Q: What does Tersoff (force field) give for 51R-carborundum (space group R3m) (+3.6% [0001] uniaxial strain)?
A: The cell volume per atom is 10.4 Å³/atom.
When unstrained SiC (51-layer polytype, R3m) is measured, the volume is 10.34 Å³/atom (diffraction).

Task: estimate the DFT (PBEsol) result for rhombohedral MgLa2VO6 (space group R-3).
Answer: cell volume per atom 11.7 Å³/atom

Task: estimate the DFT (r2SCAN) result for orthorhombic La2Ag3Al (space group Fmmm).
Answer: cell volume per atom 24.5 Å³/atom

Q: What does DFT (PBEsol) give for trigonal Mg2HgCdSe4 (space group P3m1)?
A: The incompressibility is 49 GPa.

Task: estimate the DFT (r2SCAN) result for monoclinic Pt2Hg3Se2Te3 (space group C2/m).
Answer: cell volume per atom 24.4 Å³/atom

Q: What does r²SCAN+D3(BJ) give for C18H14O2Se2 (space group P-1) (-0.75% biaxial strain in the (010) plane)?
A: The cell length a is 3.834 Å, the unit-cell parameter b is 10.07 Å, the c-axis length is 10.71 Å, the ρ_calc is 1.845 g cm⁻³, the average nearest-neighbor distance is 1.174 Å and the shortest C–X distance (X in the first shell) is 1.083 Å.

Q: What does DFT (PBEsol) give for hexagonal Ba5Mg (space group P-62m)?
A: The formation energy is 0.04 eV/atom.

Task: estimate the DFT (r2SCAN) result for monoclinic ordered Ga0.375Al0.625N (space group Pm) (ordered Pm structure with 50% unlike-atom pairs).
Answer: calculated band gap 3.79 eV

Q: What does DFT (r2SCAN) give for monoclinic YAgSe2 (space group C2/m)?
A: The incompressibility is 46 GPa.

Task: estimate the GAM result for cubic VPt (space group Pm-3m).
Answer: reflectivity R(λ = 589 nm) 56.64 %, k (589 nm) 2.832, index of refraction at 193 nm 1.378 and k (193 nm) 1.910

Task: estimate the HSEsol result for tetragonal Hg2MgTe3 (space group I4/mmm).
Answer: cell volume per atom 26.7 Å³/atom

Task: estimate the DD-r²SCANH result for trigonal RbAgSiCl6 (space group P312) (at 1 GPa).
Answer: calculated lowest direct band-gap energy E_dir 6.166 eV and median photon energy of the optical transitions 13.27 eV

Task: estimate the TPSS result for monoclinic Ga2Al4N3P3 (space group Cm) (remark: doubtful: it includes the strain energy of another functional's geometry).
Answer: formation energy -0.65 eV/atom

Q: What does SOGGA11 give for orthorhombic TiWMoCo (space group Imm2)?
A: The cell volume per atom is 15.0 Å³/atom.

Q: What does DFT (r2SCAN) give for a two-dimensional (2D) nanosheet of SnZnSe2 (+3.6% in-plane biaxial strain)?
A: The average nearest-neighbor distance is 2.598 Å, the z_max − z_min of the atomic positions is 4.696 Å, the shortest Se–X distance (X in the first shell) is 2.429 Å and the longest Se–X distance (X = first-shell neighbor) is 2.768 Å.

Task: estimate the SevenNet-l3i5 (machine-learned potential) result for Mg2Al (space group P21/m).
Answer: Debye temperature Θ_D from the average sound velocity 256.8 K

Q: What does DFT (r2SCAN) give for tetragonal BaBiSe2F (space group P4/nmm) (+1.5% strain along the [110] axis, no transverse cell relaxation)?
A: The CBM effective mass is 0.16 mₑ.

Task: estimate the PBEsol+D3(BJ) result for C18H10F2N2 (space group P21/c) (remark: doubtful).
Answer: CBM effective mass 3.04 mₑ

Q: What does DFT (r2SCAN) give for tetragonal Sc5AuAg4 (space group P4/mmm)?
A: The incompressibility is 93 GPa.

Q: What does hybrid DFT (HSE06) give for orthorhombic Fe2CoNiGe8 (space group Immm) ((010) in-plane biaxial strain of -1.6%)?
A: The calculated band gap is 0.00 eV.

Task: estimate the PET-OMAD-S (machine-learned potential) result for monoclinic InBi3STe5 (space group Cm) (remark: doubtful: it includes the strain energy of another functional's geometry).
Answer: formation energy -0.24 eV/atom

Task: estimate the SOGGA result for monoclinic C10H10Br6IN2P (space group C2/m).
Answer: CBM effective mass 0.75 mₑ

Q: What does PBEsol+D3 give for rhombohedral potassium lanthanum sulfide (KLaS2) (space group R-3m)?
A: The cell volume per atom is 27.9 Å³/atom.
When KLaS2 (R-3m) is measured, the volume is 28.79 Å³/atom (300 K, diffraction).

Task: estimate the DFT (r2SCAN) result for Na4Si3Ge (space group Pmm2) (-1% biaxial strain in the (010) plane).
Answer: cell volume per atom 23.6 Å³/atom

Task: estimate the rVV10 result for cubic niobium(IV) selenide (NbSe2) (space group Pa-3).
Answer: formation energy -0.40 eV/atom

Q: What does hybrid DFT (HSE06) give for Cd3Mg2SSe4 (space group R3m)?
A: The calculated band gap is 1.99 eV.

Q: What does DFT (LDA) give for AsNO (space group I212121)?
A: The calculated band gap is 2.10 eV.

Q: What does MACE-MPA-0 (machine-learned potential) give for SrCu2O3 (space group Cmmm) (-1.5% uniaxial strain along [001])?
A: The cell volume per atom is 13.5 Å³/atom.

Task: estimate the DFT (r2SCAN) result for tetragonal MnPd3Zn4 (space group P4/mmm) ((001) in-plane biaxial strain of +1%).
Answer: DOS near E_F (about ±0.2 eV) 0.409 states/eV per atom, DOS spin polarization near E_F -20.13 % and maximum local spin moment 3.548 μ_B

Task: estimate the DFT (r2SCAN) result for monoclinic ordered In0.4Al0.6N (space group C2/m) ((001) in-plane biaxial strain of -1%) (remark: doubtful).
Answer: CBM effective mass 0.36 mₑ

Task: estimate the DFT (PBEsol) result for rocksalt neptunium phosphide.
Answer: magnetic moment 1.78 Bohr magnetons per atom

Q: What does hybrid DFT (HSE06) give for Rh3Ni3Ru2Al8 (space group P4/mmm)?
A: The DOS near E_F (about ±0.4 eV) is 0.238 states/eV per atom.